Calculated properties

1. Pb$_{4}$SeS$_{3}$ in Pm$\bar{3}$m, #221, neutral Se on the Pb site (Se$_\text{Pb}$) (next to 4 S and 2 Se), relative to the pure elements, supercell of 32 atoms: PET-OMat-S (machine-learned potential) E$_{form}$ 2.56 eV
2. Hg$_{2}$SSe (010) in Cm, #8, slab thickness = 4.3 Å: PBEsol computed energy gap 1.46 eV
3. Ga$_{3}$AsN$_{2}$ (010) in Cmc2$_{1}$, #36, slab thickness = 8.9 Å: r²SCAN mean nearest-neighbour (NN) spacing 1.982 Å, geometric slab thickness excluding atomic radii 7.677 Å, shortest interatomic distance 1.816 Å
4. zinc-blende GaP (110), slab thickness = 11.5 Å: PBEsol specific surface energy 0.89 J/m² [experimental value: surface energy 1.5 J/m² (single crystal, (110) face, indentation bend fracture)]
5. In$_{2}$GaN$_{2}$As (11$\bar{2}$0) in P3m1, #156, slab thickness = 7.2 Å: PBEsol mean nearest-neighbour (NN) spacing 2.095 Å, geometric slab thickness excluding atomic radii 7.078 Å, shortest interatomic distance 1.863 Å
6. Au$_{2}$AlSn in P$\bar{6}$m2, #187: PBEsol lowest optical phonon frequency at Γ (imaginary shown as negative) 46.61 cm^-1
7. GaAlNP in R3m, Mg substituting for Ga, 14.3% Mg: HSE06 (remark: doubtful) total magnetic moment per cell 0.002 Bohr magnetons, maximum local spin moment 0.000 Bohr magnetons
8. K$_{2}$PtC$_{2}$, (11$\bar{2}$0) surface slab, roughly 10 angstroms thick, using the ordered phase's crystallographic axes, outermost potassium atoms replaced by rubidium: HSE06@PBE computed energy gap 1.58 eV
9. In4Al4AsP3Sb4 in R3m: SevenNet-l3i5+D3(BJ) (machine-learned potential) V/N 27.8 A^3/atom
10. rutile VO2 in P42/mnm, Sb substituting for V, 1 in 8: PBEsol N(E) within ~0.4 eV of E$_{F}$ 0.473 states/eV per atom, spin polarization near the Fermi level 74.30 %, total magnetic moment per cell 7.955 Bohr magnetons, maximum local spin moment 1.258 Bohr magnetons
11. Ta$_{5}$NbSb$_{2}$ in P$\bar{4}$m2, #115: LAK ΔH$_{f}$ -0.16 eV per atom
12. GeIn$_{2}$Te$_{4}$, neutral In on the Ge site (In$_\text{Ge}$) in a sheet, 28 atoms per supercell: r²SCAN N(E) within ~0.4 eV of E$_{F}$ 0.206 states/eV per atom
13. HfTiSi$_{4}$ (010) in Amm2, #38, slab thickness = 7.2 Å: PBE (remark: doubtful: it includes the strain energy of another functional's geometry) specific surface energy 1.88 J/m²
14. Sr$_{3}$CrN$_{3}$ (0001) in P6$_{3}$/m, #176, slab thickness = 13.1 Å: PBE (remark: doubtful) specific surface energy 0.62 J/m²
15. Pd2Zn in Pnma: PBE (remark: doubtful) N(E) within ~0.4 eV of E$_{F}$ 0.352 states/eV per atom
16. MoCoNiCu (100) in I$\bar{4}$m2, #119, slab thickness = 3.6 Å: PBE specific surface energy 2.03 J/m²
17. Bi$_{2}$Sb$_{4}$Te$_{5}$Se$_{4}$, free-standing 2D crystal: PBEsol ΔH$_{f}$ -0.18 eV per atom
18. rutile TiO$_{2}$ (100), slab thickness = 13.9 Å: HSE06 computed energy gap 3.67 eV [experimental value: bulk TiO2 (rutile, P42/mnm): band gap 3.1 eV (bulk)]
19. MoSeTe in P63mc, sheet, 2 layers: PBE+D3(BJ) computed energy gap 0.74 eV
20. In$_{2}$Al$_{3}$As$_{5}$ in Cm, #8, neutral As monovacancy (V$_\text{As}$) (site 1 of 5), relative to the pure elements, supercell of 30 atoms: SevenNet-0 (machine-learned potential) E$_{form}$ 3.39 eV
21. GeCN2O in Cc: SevenNet-l3i5 (machine-learned potential) G$_{H}$ 89.53 GPa, modulus of elasticity (Hill average) 210.1 GPa, Γ-point frequency of the computational cell's topmost phonon branch 1022 cm^-1
22. CoNiCu (110) in I4mm, #107, slab thickness = 8.7 Å: PBEsol electron work function 4.85 eV
23. W in Im-3m: vdW-DF-cx N(E) within ~0.4 eV of E$_{F}$ 0.482 states/eV per atom
24. Cr$_{3}$Mo$_{3}$Si$_{2}$ in R32, #155: PBEsol (remark: doubtful: it includes the strain energy of another functional's geometry) ΔH$_{f}$ -0.33 eV per atom
25. LaRu$_{2}$P$_{2}$ (101) in I4/mmm, #139, slab thickness = 11.3 Å: LDA (remark: doubtful: it includes the strain energy of another functional's geometry) specific surface energy 1.87 J/m²
26. epsilon-Cu3Sn in Pmmn, (100) surface, 6.4 Å film: LDA electron work function 4.73 eV
27. InAlN$_{2}$ (010) in Pmn2$_{1}$, #31, slab thickness = 11.8 Å: SevenNet-0 (machine-learned potential) specific surface energy 2.71 J/m²
28. Si-I (111), slab thickness 15.8 Å, H-passivated: PBEsol EA 3.73 eV
29. Ta$_{2}$Fe$_{2}$BiSb in P$\bar{4}$m2, #115: rSCAN reciprocal of the direction-averaged inverse hole effective mass 0.975 m₀, enthalpy of mixing ΔH$_{mix}$ from the F$\bar{4}$3m end members TaFeSb and TaFeBi 5.629 meV atom⁻¹
30. WMoSe$_{4}$ in Pmma, #51, neutral Se monovacancy (V$_\text{Se}$) (next to 2 Mo and 1 W), 24 atoms per supercell: GFN1-xTB (tight binding) computed width of the largest electronic gap close to E$_{F}$ 0.330 eV, computed occupied-unoccupied gap 0.330 eV [experimental value: Mo0.5W0.5Se2 (monolayer, P63/mmc): optical gap 1.65 eV (monolayer, 12 K, photoluminescence)]
31. zinc-blende CuCl in F-43m, (110) surface, 9.4 Å film: LDA EA 4.46 eV
32. Ti2TaNbB8 in Pmmm: PBEsol V/N 8.7 A^3/atom